Simulation summary

orthorhombic lanthanum yttrium oxide (LaYO3) (No. 62) by LDA → crystallographic density Dx 6.276 g cm⁻³, mean nearest-neighbour distance 2.245 angstrom, cell parameter a 6.002 angstrom, unit cell dimension b 8.384 angstrom, length of lattice vector c 5.801 angstrom, average nearest-neighbor distance at the 6-coordinate Y site 2.231 angstrom; vs measured: a = 6.086, b = 8.511, c = 5.89 Å (powder, diffraction, on the paper's own axes)
orthorhombic Hf2ZrSiO8 (No. 25) by PBEsol → crystallographic density Dx 7.947 g cm⁻³, mean nearest-neighbour distance 1.978 angstrom, cell parameter a 3.454 angstrom, unit cell dimension b 3.474 angstrom, length of lattice vector c 10.52 angstrom, average nearest-neighbor distance at the 4-coordinate Si site 1.904 angstrom
rhombohedral InAu3O2 (No. 166) by PBE → crystallographic density Dx 9.964 g cm⁻³, mean nearest-neighbour distance 2.133 angstrom, cell parameter a 6.477 angstrom, length of lattice vector c 10.15 angstrom, average nearest-neighbor distance at the 2-coordinate Au site 2.051 angstrom
wurtzite zinc telluride (No. 186) by PBE → crystallographic density Dx 5.419 g cm⁻³, mean nearest-neighbour distance 2.676 angstrom, cell parameter a 4.362 angstrom, length of lattice vector c 7.179 angstrom, average nearest-neighbor distance at the 4-coordinate Te site 2.678 angstrom; vs measured: a = 4.31, c = 7.09 Å (wurtzite, 298 K); ZnTe (zincblende, F-43m): density 5.636 g/cm³
trigonal TaSi3C2Ge2 (No. 156) by r²SCAN → crystallographic density Dx 5.991 g cm⁻³, mean nearest-neighbour distance 2.125 angstrom, cell parameter a 3.006 angstrom, length of lattice vector c 15.39 angstrom, average distance from the Ta site to the atoms in its nearest-neighbour shell 2.099 angstrom
monoclinic HfSiGeO6 (No. 3) by PBE → crystallographic density Dx 3.770 g cm⁻³, mean nearest-neighbour distance 1.705 angstrom, cell parameter a 5.359 angstrom, unit cell dimension b 6.138 angstrom, length of lattice vector c 5.652 angstrom, β angle of the conventional unit cell 117.3 deg
orthorhombic CsLiO (No. 63) by PBEsol → crystallographic density Dx 3.411 g cm⁻³, mean nearest-neighbour distance 2.140 angstrom, cell parameter a 5.309 angstrom, unit cell dimension b 10.79 angstrom, length of lattice vector c 5.300 angstrom, average nearest-neighbor distance at the 2-coordinate Li site 1.769 angstrom
CoCu (P-6m2) by PBEsol → crystallographic density Dx 9.237 g cm⁻³, mean nearest-neighbour distance 2.467 angstrom, cell parameter a 2.467 angstrom, length of lattice vector c 4.179 angstrom, average nearest-neighbor distance at the 12-coordinate Cu site 2.498 angstrom